Q: What does TPSS give for rhombohedral MgLa2HfO6 (R-3, No. 148)?
A: The volume is 13.1 Å³/atom.

Q: What does M05 give for CdI2-type silicon disulfide?
A: The theoretical smallest direct gap is 3.587 eV and the median energy of the optical transitions is 8.222 eV.

Task: estimate the DFT-LDA result for cubic HfAuCuIn (F-43m, No. 216) (on the lattice of HfPdCuIn) (remark: doubtful).
Answer: mean Fermi velocity 7.204 10⁵ m/s

Q: What does r2SCANh give for triclinic Sb4Ta2O11 (P-1, No. 2)?
A: The theoretical smallest direct gap is 3.701 eV.

Q: What does HSE06 hybrid DFT give for Mo5Ru3Ni2 (Cm) (at 5 GPa)?
A: The density of states within about 0.2 eV of the Fermi level is 0.637 states/eV per atom.

Q: What does GW (G0W0 from r2SCAN) give for orthorhombic BaTi2O5 (barium dititanate) (Pnma, No. 62) (+1.5% biaxial strain in the (100) plane)?
A: The theoretical band gap is 4.78 eV.
Experiment gives BaTi2O5 (C2) an optical gap of 3.4 eV (roughly, at an unstated temperature, from the optical absorption edge, on a single crystal).

Q: What does DFT (PBEsol) give for Mn2Li3Au3 (Pmmm) (remark: not the ground state; doubtful: the k-mesh, or the interpolation on it, may be too coarse)?
A: The bulk modulus is 54 GPa.

Q: What does r2SCAN+rVV10 give for Pt2SSeTe2 (R3m)?
A: The density is 9.216 g/cm³, the mean distance to the nearest neighbour is 2.615 Å, the lattice constant a is 3.792 Å, the lattice constant c is 32.83 Å and the mean distance from the Pt site to its first shell of neighbours is 2.618 Å.

Task: estimate the HSE06 hybrid DFT result for trigonal Cs3Na3As2 (P3m1, No. 156).
Answer: density 3.220 g/cm³, mean distance to the nearest neighbour 3.245 Å, lattice constant a 5.220 Å and mean distance from the As site to its first shell of neighbours 3.326 Å

Q: What does PET-OMAD-S (machine-learned potential) give for orthorhombic HgWO4 (mercury(II) tungstate) (Cmcm, No. 63)?
A: The volume is 13.4 Å³/atom.
Experiment gives HgWO4 (C2/c) a volume of 13.47 Å³/atom (295 K, diffraction).

Task: estimate the AK13 result for monoclinic C30H18 (C2/c, No. 15) (at 2 GPa).
Answer: mean electron mass 1.44 m_e

Task: estimate the PET-OMAD-S (machine-learned potential) result for monoclinic SrY2Se4 (P2/m, No. 10).
Answer: lowest optical phonon at the zone centre (negative if imaginary) 60.56 cm⁻¹